{"compound": "C7H14N4O5S", "space_group": "P1", "method": "r²SCAN+rVV10", "bulk over shear modulus": 2.30, "longitudinal sound speed [km/s]": 4.81, "transverse sound speed [km/s]": 2.53, "mean sound speed [km/s]": 2.83, "Debye temperature [K]": 415, "minimum lattice thermal conductivity [W/(m K)]": 1.3}
{"compound": "Cs2AuBrF8", "space_group": "Immm", "method": "DFT-r2SCAN", "energy of formation [eV per atom]": -1.86}
{"compound": "MnPbH2Cl8", "space_group": "C2/m", "method": "r²SCAN+U+rVV10", "nearest neighbours (H–Cl) [Å]": 1.36, "nearest neighbours (Mn–Cl) [Å]": 2.27, "nearest neighbours (Pb–Cl) [Å]": 2.86}
{"compound": "LaPtGa", "space_group": "P63/mmc", "method": "DFT-r2SCAN", "wavelength (dip in reflectance) [nm]": 480, "reflectance (dip in reflectance) [%]": 33}
{"compound": "lithiomarsturite (LiCa2Mn2Si5O15H)", "method": "r²SCAN+U", "largest spin moment within a sphere [μB]": 4.24}
{"compound": "Ta5W intermetallic", "space_group": "C2/m", "method": "DFT-r2SCAN", "remark": "metallic, and in good metals electrons carry most of the heat", "bulk over shear modulus": 2.95, "longitudinal sound speed [km/s]": 4.29, "transverse sound speed [km/s]": 2.07, "mean sound speed [km/s]": 2.33, "Debye temperature [K]": 266, "minimum lattice thermal conductivity [W/(m K)]": 0.69}
{"compound": "Ni5Cu2Zn intermetallic", "space_group": "I4/mmm", "method": "DFT-r2SCAN", "log moment slope with log volume": 1.59, "hydrostatic bulk modulus [GPa]": 191}
{"compound": "C12H12CoO6", "space_group": "P21/c", "method": "r²SCAN+rVV10", "electron mass (at 10° from a) [m_e]": 1.5, "electron mass (at 10° from the normal to the ab plane) [m_e]": 14, "electron mass (along b) [m_e]": 16}
{"compound": "cesium tungsten oxide Cs2W2O7", "space_group": "P21/c", "method": "DFT-r2SCAN", "electrons per atom (filled shells, Cs 5p)": 5.9, "band centre from the valence band top (filled shells, Cs 5p) [eV]": -6.38, "electrons per atom (filled shells, W 5d)": 3.1, "band centre from the valence band top (filled shells, W 5d) [eV]": -3.97, "electrons per atom (filled shells, O 2p)": 4.9, "band centre from the valence band top (filled shells, O 2p) [eV]": -2.26}
{"compound": "zirconium iron phosphide Zr2Fe12P7", "space_group": "P-6", "method": "DFT-r2SCAN", "interband ε2 (3 eV)": 17, "interband ε2 (5 eV)": 9.6}
{"compound": "erbium ruthenium oxide Er5Ru2O12", "space_group": "C2/m", "method": "DFT-r2SCAN", "hole mass (along b) [m_e]": 4.8, "hole mass (at 2° from c) [m_e]": 17}
{"compound": "HgCu2GeTe3S", "space_group": "Cm", "method": "DFT-HSE06", "calculated least direct gap [eV]": 0.49, "calculated band gap with spin-orbit coupling [eV]": 0.25, "calculated least direct gap with spin-orbit coupling [eV]": 0.37}
{"compound": "Cs5Se2I", "space_group": "I4/mcm", "method": "r²SCAN+rVV10", "field gradient Vzz (Se) [×10²¹ V/m²]": 4.60, "field gradient's asymmetry (Se)": 0.68, "field gradient Vzz (I) [×10²¹ V/m²]": -6.16, "field gradient's asymmetry (I)": 0.00, "quadrupole coupling size (I) [MHz]": 102, "highest NQR line (I) [MHz]": 30.7}
{"compound": "nickel zinc silicide NiZnSi", "space_group": "P4/nmm", "method": "DFT-r2SCAN", "mean Bader charge (Ni) [e]": -0.40, "mean Bader charge (Zn) [e]": 0.36, "mean Bader charge (Si) [e]": 0.03}
{"compound": "Rh2AsO6", "space_group": "P42/mnm", "method": "DFT-r2SCAN", "magnetisation [T]": 0.13, "spin polarisation at Fermi level [%]": -47}
{"compound": "Ti4C3N", "space_group": "Pm-3m", "method": "DFT-r2SCAN", "states at the Fermi level per eV per atom of its element (Ti 3d)": 0.30, "states at the Fermi level per eV per atom of its element (C 2p)": 0.13, "states at the Fermi level per eV per atom of its element (N 2p)": 0.080}
{"compound": "Pt2Sn intermetallic", "space_group": "Pnma", "method": "DFT-r2SCAN", "mean interband ε2 from 800 to 2500 nm": 36}
{"compound": "Sr2Pd3Sn", "space_group": "R-3m", "method": "DFT-r2SCAN", "unscreened plasma energy of free electrons [eV]": 3.92, "least unscreened plasma energy over polarisations [eV]": 3.30, "lowest plasmon [eV]": 10.69, "plasmonic quality −ε1/ε2 at 633 nm": 0.57, "sunlight absorbed by an opaque piece [%]": 40, "daylight through a 10 nm film [%]": 39}
{"compound": "ZnMo4GeC2", "space_group": "P-6m2", "method": "DFT-r2SCAN", "quadrupole coupling size (Ge) [MHz]": 65.2, "highest NQR line (Ge) [MHz]": 10.9, "field gradient Vzz (C) [×10²¹ V/m²]": 0.21, "field gradient's asymmetry (C)": 0.00}
{"compound": "rhodium niobium oxide RhNbO4", "space_group": "P2/c", "method": "DFT-r2SCAN", "calculated band gap [eV]": 0.76}
{"compound": "SrGa intermetallic", "space_group": "P-1", "method": "DFT-r2SCAN", "absorption of a small sphere in water (400 to 700 nm) [μm²/μm³]": 22, "absorption of a small sphere in water (700 to 1350 nm) [μm²/μm³]": 6.2}
{"compound": "bismuth copper platinum oxide Bi2CuPtO6", "space_group": "P21/c", "method": "r²SCAN shifted to the HSE06 gap", "refractive index at 589 nm (nearly perpendicular to the ab plane)": 2.78, "refractive index at 589 nm (at 13° from b)": 3.42, "refractive index at 589 nm (at 13° from a)": 3.53}
{"compound": "rubidium lanthanum uranium selenide Rb4La3USe8", "space_group": "R-3m", "method": "r²SCAN+rVV10", "volume [Å³ per atom]": 33.2}
{"compound": "magnesium tantalum molybdenum oxide Mg2TaMoO6", "space_group": "R3", "method": "r²SCAN+U", "bulk over shear modulus": 1.95, "longitudinal sound speed [km/s]": 7.00, "transverse sound speed [km/s]": 3.86, "mean sound speed [km/s]": 4.30, "Debye temperature [K]": 574, "minimum lattice thermal conductivity [W/(m K)]": 1.6}
{"compound": "La3Ni2In3 intermetallic", "space_group": "P-62m", "method": "DFT-r2SCAN", "states at the Fermi level per eV per atom of its element (La 5d)": 0.73, "states at the Fermi level per eV per atom of its element (La 4f)": 0.11, "states at the Fermi level per eV per atom of its element (Ni 3d)": 0.38, "states at the Fermi level per eV per atom of its element (In 5s)": 0.036, "states at the Fermi level per eV per atom of its element (In 5p)": 0.68}
{"compound": "barium gold indium germanide Ba2Au6InGe", "space_group": "C2/m", "method": "DFT-r2SCAN", "nearest neighbours (Au–Ge) [Å]": 2.59, "nearest neighbours (Au–In) [Å]": 2.74, "nearest neighbours (Ba–Au) [Å]": 3.42}
{"compound": "Sr3AuGa3Ge2", "space_group": "P-62m", "method": "DFT-r2SCAN", "mean Bader charge (Sr) [e]": 1.33, "mean Bader charge (Au) [e]": -1.22, "mean Bader charge (Ga) [e]": -0.06, "mean Bader charge (Ge) [e]": -1.29}
{"compound": "Ca3Sc2Bi4 intermetallic", "space_group": "C2/m", "method": "r²SCAN+rVV10", "interband ε2 (3 eV)": 12, "interband ε2 (5 eV)": 8.7}
{"compound": "Mg7H4P6O24", "space_group": "P-1", "method": "DFT-r2SCAN", "volume [Å³ per atom]": 10.2, "experiment": "volume 10.16 Å³/atom (296 K, diffraction)"}
{"compound": "Sr2CmSbO6", "space_group": "P21/c", "method": "DFT-r2SCAN", "mean Bader charge (Sr) [e]": 1.62, "mean Bader charge (Cm) [e]": 2.08, "mean Bader charge (Sb) [e]": 3.03, "mean Bader charge (O) [e]": -1.39}
{"compound": "Gd2O2CN2", "space_group": "P-3m1", "method": "DFT-r2SCAN", "bulk modulus [GPa]": 124}
{"compound": "C8H2O4F4·2H2O", "space_group": "P21/c", "method": "r²SCAN+rVV10 shifted to the HSE06 gap", "onset of direct absorption at 1 per μm [eV]": 4.12, "calculated onset above band gap [eV]": 0.11, "onset of direct absorption at 10 per μm [eV]": 4.16, "direct absorption at 589 nm [per μm]": 0.00, "efficiency of an ideal solar cell 0.5 μm thick by direct absorption [%]": 0.0}